Experiment gives TiSe2 (P-3m1) a volume of 21.80 Å³/atom (diffraction). According to r2SCAN+rVV10, TiSe2 [R-3m] has a volume per atom of 22.7 Å^3/atom.
At the MACE-MPA-0 (machine-learned potential) level, the lead cadmium sulfide PbCd2S3 [Imm2, #44] (uniaxial strain ε = +3% along [001]) shows an E(ε) − E(0) of 1.187 meV per atom and a σ (uniaxial, tension positive) of 0.472 GPa.
At the HSE06 level, TaNb2Mo5 [I4/mmm] shows a D(E) averaged from about 0.2 eV below to about 0.2 eV above EF of 0.400 states/eV per atom.
At the r²SCAN level, wolframite-type indium niobate (sheared by +3% between the [100] and [010] axes) shows a lowest zone-centre optic mode frequency (negative when imaginary) of 117.2 cm^-1.
At the mBEEF level, the titanium tantalum antimonide Ti5TaSb2 [P-4m2, #115] shows a volume per atom of 17.4 Å^3/atom.
At the PBEsol level, TiMgTeO6 [P312, #149] (remark: without LO-TO splitting) shows an ω_max(Γ) of 659 cm^-1.
Experimentally, unstrained SiC (15R, R3m) has a highest zone-centre phonon of 965 cm⁻¹ (Raman). According to Tersoff (force field), 15R-silicon carbide (uniaxial strain ε = +1.6% along [11-20]) (remark: without LO-TO splitting) has an ω_max(Γ) of 968 cm^-1.
According to HSE06, CsTlPdS2 [Cm] has a crystal density of 5.928 g/cm^3, a mean nearest-neighbor separation of 2.722 angstrom and a mean nearest-neighbour (NN) distance of thallium for a coordination number of 17 of 3.882 angstrom.
At the HSE06 level, TlCu2Bi [Pmmn] (remark: without LO-TO splitting) shows an ω_max(Γ) of 192 cm^-1.
At the r²SCAN level, the Mg-Pd-Ag compound MgPd3Ag2 [P-3m1, #164] shows a lowest zone-centre optic mode frequency (negative when imaginary) of 86.55 cm^-1.
According to HSE06+D3, SiSSe [C2/m, #12] (remark: without LO-TO splitting) has an ω_max(Γ) of 590 cm^-1.
At the TM level, the strontium silver antimonide Sr2AgSb [R-3m, #166] shows a volume per atom of 30.2 Å^3/atom.